First-principles data

When cubic IrSiV6 (space group F4_132) is calculated with r2SCAN, the average volume per atom is 13.1 Å³ per atom.
When Ca9Hg11O20 (space group P-1) is calculated with r2SCAN0, the average volume per atom is 21.6 Å³ per atom.
When monoclinic FeMnP4 (space group P2/m) is calculated with r2SCAN, the average volume per atom is 13.0 Å³ per atom.
We ran r2SCANh on Hf3(CN2)F10 (space group C2/m) and found that its average volume per atom is 17.2 Å³ per atom.
When cubic BeSc2Tc (space group Fm-3m) is calculated with r2SCAN, the average volume per atom is 16.5 Å³ per atom.
When orthorhombic AsHgKNaSbSr (space group Pmc2_1) is calculated with r2SCAN, the average volume per atom is 29.4 Å³ per atom.
We ran r2SCAN+rVV10 on tetragonal AsCa5S4 (space group I4/m) and found that its average volume per atom is 23.6 Å³ per atom.
We ran r2SCAN on monoclinic HfSTe (space group C2/m) and found that its average volume per atom is 28.7 Å³ per atom.
We ran r2SCAN+rVV10 on KBiTe2 (space group R-3m) and found that its average volume per atom is 36.4 Å³ per atom.
We ran r2SCAN on monoclinic Al2Cu5Ga3SSe9 (space group C2) and found that its average volume per atom is 21.4 Å³ per atom.
When tetragonal MoNTc (space group P4/nmm) is calculated with PBEsol, the average volume per atom is 11.4 Å³ per atom.
We ran r2SCAN+U on cubic Cu3MoO6 (space group Ia-3) and found that its average volume per atom is 10.8 Å³ per atom.
We ran HSE06 on monoclinic Ba2BiNbO6 (space group C2/m) (nonmagnetic calculation) and found that its average volume per atom is 15.6 Å³ per atom.
We ran r2SCAN+rVV10 on trigonal silicon telluride (Si2Te3) (space group P-31m) and found that its average volume per atom is 28.3 Å³ per atom.
We ran optB86b-vdW on rhombohedral As3Y4 (space group R-3m) and found that its average volume per atom is 26.3 Å³ per atom.
When monoclinic PtS4Sn (space group P2/m) is calculated with r2SCAN+rVV10, the average volume per atom is 20.9 Å³ per atom.
We ran r2SCAN on LaHS (space group P63/mmc) and found that its average volume per atom is 18.2 Å³ per atom.
We ran PBEsol on tetragonal MoZr4 (space group I4/m) and found that its average volume per atom is 20.6 Å³ per atom.
We ran HSE06 on AcZnAsO (space group P4/nmm) and found that its average volume per atom is 20.4 Å³ per atom.
When cubic LaMn (space group Pm-3m) is calculated with r2SCAN, the average volume per atom is 27.5 Å³ per atom.
We ran r2SCAN+D4 on monoclinic HfO4Se (space group C2/c) and found that its average volume per atom is 15.1 Å³ per atom.
We ran r2SCAN+rVV10 on Ga19P7Se13 (space group Cm) and found that its average volume per atom is 22.9 Å³ per atom.
When monoclinic Bi4Ga4In6O21Sc2 (space group Cm) is calculated with r2SCAN, the average volume per atom is 14.0 Å³ per atom.
When cubic CdCs2F6Hg (space group Fm-3m) is calculated with r2SCAN, the average volume per atom is 18.6 Å³ per atom.
When delafossite CuGaO2 (space group R-3m) is calculated with r2SCAN+U+rVV10, the average volume per atom is 10.8 Å³ per atom. Experimentally, CuGaO2 (R-3m) has a volume of 11.32 Å³/atom (diffraction).
When triclinic GeSi7Ti4 (space group P-1) is calculated with r2SCAN, the average volume per atom is 14.4 Å³ per atom.
When cubic AsNb6Sn (space group F4_132) is calculated with LDA, the average volume per atom is 16.9 Å³ per atom.
When orthorhombic CdCs2CuGaS4 (space group Ima2) is calculated with r2SCAN, the average volume per atom is 26.3 Å³ per atom.
When NiMn4N5 (space group R-3m) is calculated with r2SCAN, the average volume per atom is 9.0 Å³ per atom.
When rhombohedral Sb2Se2Te (space group R3m) is calculated with rev-vdW-DF2, the average volume per atom is 29.0 Å³ per atom. When Sb2Se2Te (R3m) is measured, the volume is 28.79 Å³/atom (diffraction).
We ran r2SCAN+D4 on trigonal C2ScY2 (space group P-3m1) and found that its average volume per atom is 19.3 Å³ per atom.
We ran r2SCAN+rVV10 on tetragonal NbSb2Ti5 (space group P-4m2) and found that its average volume per atom is 17.8 Å³ per atom.